Computed values

compound; space group; system; theory; remark; volume [Å³ per atom]; expt.
grattarolaite (Fe3PO7); -; -; r²SCAN; not the ground state; 11.7; volume 11.54 Å³/atom (diffraction)
Ag9Cu; C2/m; at 4 GPa; PET-OMat-S (machine-learned potential); -; 16.6; -
SiS2; I4/mcm; -; r2SCAN+D4; -; 26.3; SiS2 (I-42d): volume 21.34 Å³/atom (diffraction)
Ti5Ni2Si2Ge2; P3m1; -; PET-OMat-S (machine-learned potential); -; 15.4; -
HfTiGe; P4/nmm; +2% biaxial strain in the (110) plane; r²SCAN; -; 18.1; -
VP2S6; R3; -; r2SCAN+D3(BJ); -; 20.8; -
WMoP2Sb2; Cm; -2.4% biaxial strain in the (001) plane; r²SCAN; -; 17.4; -
Sc5Pt4Zn; P4/mmm; -; GGA-PBEsol; -; 17.4; -
LaIBr; P2_1/m; -; rev-vdW-DF2; -; 36.9; -
CuSnO2; C2/m; -; rVV10; -; 17.6; -
In4Ga2AlP7; R3m; -; GGA-PBEsol; -; 23.1; -
Cu2FeAlO4; P-3m1; -; PET-OMat-S (machine-learned potential); -; 10.4; -
La2Sb; I4/mmm; -; r²SCAN; -; 33.0; volume 32.32 Å³/atom (diffraction)
Cu5Fe; Cmmm; -; EAM (force field); -; 11.9; -
Pt5Ni3; Cmmm; -; r²SCAN; -; 13.8; -
C4H20B4Cl2N2O6; P-1; at 0.5 GPa; MACE-MPA-0+D3(BJ) (machine-learned potential); -; 9.7; -
CClN; I4mm; -; rVV10; -; 22.5; CClN (Pmmn): volume 21.63 Å³/atom (diffraction)
CeGa; Cmcm; -2% biaxial strain in the (001) plane; PET-OMat-S (machine-learned potential); -; 25.1; -
SrSnSe2; Cm; -; GGA-PBEsol; -; 28.4; -
CaLaPd2Si4; Amm2; -; GGA-PBEsol; -; 18.7; -
K2PtF6; P-3m1; -; MACE-MPA-0 (machine-learned potential); -; 16.4; volume 14.81 Å³/atom (diffraction)
V5Ru3; P4/mmm; -; HSE; -; 13.0; -
Zn3Mg3Se5Te; C2/m; -; r²SCAN; -; 20.8; -
Nb7Mo; P4/mmm; -0.75% biaxial strain in the (110) plane; PET-MAD-S 1.6 (machine-learned potential); -; 17.8; -
TaMoIr2Co4; Cmmm; -0.75% uniaxial strain along [001]; GGA-PBEsol; -; 12.4; -
WMo5Al2; P-4m2; -; HSEsol; -; 14.7; -
BeZnSe2; Pm; -; HSE; -; 19.9; -
SrP3; C2/m; at 2 GPa; PET-OMat-S (machine-learned potential); -; 21.4; -
NbIrCu4; F-43m; -; BLYP; -; 13.8; -
NiCdF6; R-3; -2% uniaxial strain along [0001]; GGA-PBEsol; -; 12.3; -
NaLiScSbS4; P2/m; -; r²SCAN; -; 20.2; -
Ta2Ir5Co; Amm2; -; r²SCAN; -; 14.5; -